First-principles data

A two-dimensional structure of GeI2 (space group P63mc) (2 layers) was studied in HSE06, where its calculated bandgap equals 2.72 eV. Measurements on bulk GeI2 (P-3m1) find a band gap of 2.59 eV (optical measurement).

Within HISS, InSn (001) (space group Pmmn) (13.4 Å film) is found to have a calculated bandgap of 0.00 eV. In the lab, bulk InSn (phase not stated) shows a band gap of 0 eV (a metal, no gap).